Calculated properties

Hf2Zr5C7 [R-3m], neutral point defect V_Zr (site 3 of 3), 42-atom cell / r2SCAN / density of states within about 0.4 eV of the Fermi level 0.264 states/eV per atom
CuSnSb2(1 1 0) [I-42d], 4.3 Å film / HLE17 / work function 5.45 eV
NdScO3 [Pnma] / HISS / largest spin moment on one atom 2.881 μB; vs experimental value: ordered moment 2.07 μB (for Nd, 0.5 K, powder neutron diffraction)
WMo2AlN4(11-20) [P3m1], 4.4 Å film / r2SCAN / mean distance to the nearest neighbour 1.936 Å / distance between the film's outermost nuclei 3.536 Å / shortest distance between two atoms 1.818 Å
Ga2Al2AsSb3 [Cm] / HSE06 / computed gap between filled and empty levels 0.184 eV
Zr4O4Te3S [Cm] / rev-vdW-DF2 / density of states within about 0.4 eV of the Fermi level 0.249 states/eV per atom / energy of mixing from ZrOTe and ZrOS in the P63mc structure 25.15 meV/atom
Hf5MoN6 [P-6m2], neutral point defect V_Hf (site 3 of 3), 48-atom cell / BEEF-vdW / density of states within about 0.4 eV of the Fermi level 0.361 states/eV per atom
ordered Zr0.6Ti0.4N [Immm] / SOGGA / density of states within about 0.2 eV of the Fermi level 0.364 states/eV per atom